Computed values

B1 InN, Ga_In center, 1 in 16 / r²SCAN / substitutional energy 0.0 eV
L12 Ni3Ge, Si_Ge center, 1 in 8 / HSE06 / electronic density of states near the Fermi level (within about 0.4 eV) 0.439 states/eV per atom
α-OsP4 / r²SCAN / a-axis lattice constant 4.709 Å / lattice constant b 4.695 Å / lattice parameter c 7.120 Å
HfNb2Ti3C6 [C2/m], neutral Ti_Nb center, 36-atom cell / LDA / electronic density of states near the Fermi level (within about 0.4 eV) 0.263 states/eV per atom
Ca2MnO4 [Pbam], (010) surface plane, 4.6 Å film / HSE06 / magnetic moment 0.4 Bohr magnetons per atom
Ni2In3 [P-3m1] / PBEsol / V/N 17 Å³/atom; vs experiment: volume 17.65 Å³/atom (diffraction)
Sc2FeC2 [C2/m] / PBEsol / formation energy per atom -0.5 eV atom⁻¹
In2AlP2Sb [Cm] / r²SCAN / lattice constant b 12.57 Å / D_calc 4.567 g/cm^3 / nearest-neighbor distance averaged over all atoms 2.481 Å / avg. distance from Al to its 4 NNs 2.506 Å
Co4Pt3Pd [P4/mmm] / v2-sregTM / electronic density of states near the Fermi level (within about 0.4 eV) 0.939 states/eV per atom / spin polarization P close to the Fermi level -60.18 % / highest spin magnetic moment among all atomic sites 1.955 μ_B
BaCuSn [C2/m] / SevenNet-0 (machine-learned potential) (remark: doubtful: it relaxed to a cell whose proportions differ from the given one's by over 8%) / formation energy per atom -0.5 eV atom⁻¹
AlBNP [P3m1], (11-20) surface plane, 9.5 Å film / HSE06 / nearest-neighbor distance averaged over all atoms 1.712 Å / extent of the slab's atomic coordinates along the surface normal 8.419 Å / minimum interatomic distance 1.407 Å
SrIn2I4 [C2/m] / HSE06 / a-axis lattice constant 15.98 Å / lattice constant b 4.803 Å / lattice parameter c 10.47 Å / D_calc 4.226 g/cm^3 / nearest-neighbor distance averaged over all atoms 3.285 Å / lattice angle β of the conventional cell 126.2 degrees
Rb2TiCl4Br2 [I4/mmm], (100) surface plane, 10.7 Å film / HISS / calculated lowest direct bandgap 3.723 eV
stannite-type Cu2ZnSiTe4, Pt_Si center, 1 in 4 / r²SCAN / a-axis lattice constant 6.012 Å / lattice parameter c 11.74 Å / average nearest-neighbor distance at the 4-coordinate dopant site 2.582 Å / volume change per atom -0.206 %
Y3Cu3PdGa4 [Imm2] / r²SCAN / avg. distance from Cu to its 6 NNs 2.628 Å
Mg2Ga2Al3 [C2/m] / HSE03 / electronic density of states near the Fermi level (within about 0.4 eV) 0.272 states/eV per atom
Zr3NbPd2 [P4/mmm] / r²SCAN / V/N 19 Å³/atom
KICl2 [C2/c], (001) surface, 13.0 Å film / SG4 / calculated lowest direct bandgap 2.545 eV
Ti5Te4 [I4/m], Ta_Ti center (12-fold site), 1 in 15 / LDA / electronic density of states near the Fermi level (within about 0.4 eV) 0.843 states/eV per atom
Y3Ni2AuIn3 [P-62m], (10-10) surface plane, 6.5 Å film / r²SCAN / E_vac − EF 3.3 eV
Hf2Ti2BiSb [I4mm], In_Sb center, 1 in 5 / r2SCAN+D3(BJ)-ATM+SOC / electronic density of states near the Fermi level (within about 0.4 eV) 0.648 states/eV per atom
ordered GaSe0.75S0.25 [Pmn21], neutral Se_S center, 32-atom cell / HSE06+D3(BJ) / calculated maximum gap around the Fermi energy 1.994 eV / calculated energy of the lowest unoccupied state relative to the highest occupied state 1.994 eV
MgCu2Zn3O6 [P31m] / r²SCAN / formation energy per atom -1.4 eV atom⁻¹
Mo3Te4 [R-3] / PBEsol / calculated maximum gap around the Fermi energy 0.536 eV; vs experiment: band gap 0 eV (hR15, a metal, no gap)